Calculated properties

crystal & space group & case & theory & cell volume per atom [Å³ per atom] & experiment \\
\hline
Co$_4$Fe$_9$Mn$_3$ & Pmmm & - & MEAM (force field) & 11.7 & - \\
ordered Hf$_{0.2}$Zr$_{0.8}$O$_2$ & I4/m & +0.5% isotropic strain within the (100) plane & DFT-PBE & 11.2 & - \\
W$_3$NbO$_8$ & Cmmm & - & DFT-PBEsol & 11.2 & - \\
YKS$_2$ & R$\bar{3}$m & - & DFT-PBEsol & 25.1 & volume 25.54 Å³/atom (293 K, diffraction) \\
Cu$_2$Ca$_3$O$_4$Cl$_2$ & I4/mmm & uniaxial strain ε = +1.2% along [001] & DFT-PBE & 15.2 & - \\
chalcopyrite zinc germanium diarsenide & - & - & DFT-PBEsol & 22.4 & volume 22.40 Å³/atom (diffraction) \\
CsP4F13 & I-4 & - & SevenNet-l3i5 (machine-learned potential) & 17.6 & - \\
NiCo$_3$Si$_8$ & Pm$\bar{3}$m & -4.5% isotropic strain within the (110) plane & PET-OMAD-S (machine-learned potential) & 11.8 & - \\
Al$_2$InN$_3$ & Cmc2$_1$ & -2% isotropic strain within the (001) plane & PET-OMat-S (machine-learned potential) & 11.8 & - \\
Pb5As3H & P63/mcm & - & PET-OMAD-S (machine-learned potential) & 23.8 & - \\
Cu$_3$Co & R$\bar{3}$m & -4.5% isotropic strain within the (11$\bar{2}$0) plane & vdW-DF2 & 12.1 & - \\
oxyvanite (trivanadium pentoxide) & - & -2% isotropic strain within the (001) plane & CHGNet 0.3.0 (machine-learned potential) & 10.7 & unstrained V3O5 (C2/c): volume 10.17 Å³/atom (diffraction) \\
rutile-type zirconium(IV) oxide & - & - & MACE-MPA-0 (machine-learned potential) & 13.3 & ZrO2 (P21/c): volume 11.73 Å³/atom (298 K, diffraction) \\
Co$_4$Fe & I4/mmm & uniaxial strain ε = +1% along [100] & MACE-MPA-0 (machine-learned potential) & 11.3 & - \\
antimony selenide iodide (SbSeI) & Pnma & -1.2% isotropic strain within the (100) plane & PBE+D3(BJ) & 30.2 & unstrained SbSeI (Pnma): volume 31.15 Å³/atom (diffraction) \\
ordered Ga$_{0.5}$In$_{0.5}$N & P3m1 & - & revPBE & 14.2 & - \\